Task: estimate the GGA-PBEsol result for AsNbO4 (Pna21) (+0.8% uniaxial strain along [001]).
Answer: a 5.438 Å, length of lattice vector b 4.890 Å, lattice parameter c 11.91 Å, density ρ 4.862 g/cm^3, average distance from each atom to its closest neighbor 1.857 Å and shortest Nb–neighbor distance in the first coordination shell 1.845 Å

Q: What does PET-OMat-S (machine-learned potential) give for MoWO5 (Amm2) (remark: without LO-TO splitting)?
A: The highest optical phonon frequency at Γ is 838 1/cm.

Task: estimate the BLYP result for PbCdS2 (P4/mmm) (at 1.5 GPa).
Answer: cell volume per atom 25.1 Å³ per atom

Q: What does GGA-PBE give for Na2LiSbO4 (P-6m2, no. 187) (-1% (0001) biaxial strain)?
A: The ΔE vs. the undeformed cell is 1.517 meV/atom and the avg. in-plane stress (+ = tension) is -1.774 GPa.

Q: What does LDA give for KCrF3 (Pm-3m)?
A: The computed electronic band gap is 0.00 eV.

Task: estimate the GGA-PBEsol result for Li8PbO6 (R-3) (+6.75% shear strain between [1-100] and [0001]).
Answer: ΔE vs. the undeformed cell 7.841 meV/atom and shear stress 4.037 GPa

Task: estimate the GGA-PBEsol result for magnesium zinc cadmium oxide (Mg4ZnCdO6) (Pm, no. 6) (-0.5% (001) biaxial strain).
Answer: effective mass of electrons 0.28 mₑ

Task: estimate the r²SCAN result for hafnium tungsten carbide (Hf3W3C5) (Cm, no. 8) (+1.5% (001) biaxial strain).
Answer: density of states within about 0.4 eV of the Fermi energy 0.355 states/eV per atom, ΔE vs. the undeformed cell 7.960 meV/atom and avg. in-plane stress (+ = tension) 6.923 GPa

Q: What does r²SCAN give for Heusler LiAg2In (Fm-3m) (-1% uniaxial strain along [111])?
A: The a is 6.559 Å, the density ρ is 7.946 g/cm^3, the average distance from each atom to its closest neighbor is 2.811 Å, the shortest Li–neighbor distance in the first coordination shell is 2.805 Å, the distance from Li to its farthest first-shell neighbor is 2.852 Å and the average transverse strain is 0.229 %.
When unstrained LiAg2In (Fm-3m) is measured, a = 6.57 Å (290 K, X-ray powder diffraction).

Task: estimate the GGA-PBE result for LaB6 (lanthanum hexaboride) (Pm-3m, no. 221).
Answer: density of states within about 0.2 eV of the Fermi energy 0.133 states/eV per atom

Q: What does r²SCAN give for platinum iridium silicide (PtIrSi2) (Pm, no. 6)?
A: The ΔEf is -0.78 eV per atom.

Task: estimate the GGA-PBEsol result for high-temperature cubic Ni3Sn.
Answer: ΔEf -0.17 eV per atom
In the lab, Ni3Sn (LT, P63/mmc) shows a formation enthalpy of -99.6 kJ/mol (298 K, nominal composition Ni0.74Sn0.26, tin solution calorimetry).

Q: What does PBE+D3(BJ) give for massicot (lead monoxide)?
A: The effective mass of electrons is 0.31 mₑ.

Task: estimate the GGA-PBE result for GeBiGaSe4 (I-4m2, no. 119) (pressurized to 4 GPa).
Answer: density of states at the Fermi level 0.309 states/eV per atom

Q: What does PET-OMat-S (machine-learned potential) give for rhenium molybdenum oxide (ReMoO6) (P6/mmm, no. 191) (remark: without LO-TO splitting)?
A: The highest optical phonon frequency at Γ is 894 1/cm.

Q: What does GGA-PBEsol give for ordered Hf0.5Zr0.5 (P-6m2, no. 187) (+1% (0001) biaxial strain)?
A: The cell volume per atom is 22.3 Å³ per atom.

Task: estimate the HSE06@PBE result for CsPbBr3 (cesium lead tribromide) (Amm2, no. 38).
Answer: computed electronic band gap 2.24 eV

Task: estimate the PBE+U result for Lu4GdPd2In4 intermetallic (Pbam, no. 55).
Answer: largest atomic spin magnetic moment 7.050 μB

Q: What does GGA-PBEsol give for ordered Sn0.5Ge0.5Te (P4/mmm, no. 123)?
A: The cell volume per atom is 28.5 Å³ per atom.

Q: What does MACE-MPA-0 (machine-learned potential) give for VHfCN (P4/mmm) (+2% biaxial strain in the (001) plane)?
A: The cell volume per atom is 11.1 Å³ per atom.

Q: What does PET-OMAD-S+D3(BJ) (machine-learned potential) give for CdZrCSe (P3m1, no. 156)?
A: The second-order elastic constant C44 is 12.20 GPa, the VRH Poisson's ratio is 0.369, the longitudinal wave speed cL in a polycrystal is 3.599 km/s, the transverse wave speed cT in a polycrystalline solid is 1.641 km/s and the θD from elastic constants is 199.3 K.

Task: estimate the r²SCAN result for ordered PbS0.5Se0.5 (R-3m, no. 166).
Answer: ΔEf -0.68 eV per atom

Q: What does PET-OMat-S (machine-learned potential) give for HfSi3O8 (P2) (-0.75% biaxial strain in the (001) plane)?
A: The ΔE vs. the undeformed cell is 1.668 meV/atom and the avg. in-plane stress (+ = tension) is -3.976 GPa.

Task: estimate the GGA-PBEsol result for magnesium zinc oxide (Mg2ZnO3) (I4/mmm, no. 139) (-0.75% (001) biaxial strain).
Answer: strain perpendicular to the (001) plane 0.606 %

Task: estimate the HSE06 result for a 2D sheet of YTeI.
Answer: computed electronic band gap 2.73 eV

Task: estimate the r2SCAN+rVV10 result for InBN2 (Pmm2, no. 25).
Answer: computed electronic band gap 0.47 eV

Task: estimate the GGA-PBE result for Cr2FeSi2P10 (P21/c).
Answer: largest atomic spin magnetic moment 1.740 μB

Q: What does GGA-PBEsol give for buetschliite (K2CaC2O6) (-1% (10-10) biaxial strain)?
A: The cell volume per atom is 13.5 Å³ per atom.
Experiment gives unstrained K2CaC2O6 (R-3m) a volume of 13.83 Å³/atom (diffraction).

Task: estimate the GGA-PBE result for RuOS (Cmmm, no. 65).
Answer: ΔEf -0.53 eV per atom

Task: estimate the r²SCAN result for potassium bismuth zirconium oxide (KBiZr2O6) (C2/m, no. 12) (-0.75% (010) biaxial strain).
Answer: cell volume per atom 18.1 Å³ per atom

Task: estimate the PET-MAD-S 1.6 (machine-learned potential) result for Nb3CN2 (C2/m, no. 12) (under uniaxial strain of +3.6% in the [001] direction).
Answer: cell volume per atom 11.2 Å³ per atom

Q: What does GGA-PBE give for calcium manganese nitride (Ca6MnN5) (P63/mcm, no. 193) (NM calculation) (remark: doubtful: it includes the strain energy of another functional's geometry)?
A: The total energy relative to the ferromagnetically initialized calculation is 811.8 meV per Mn atom.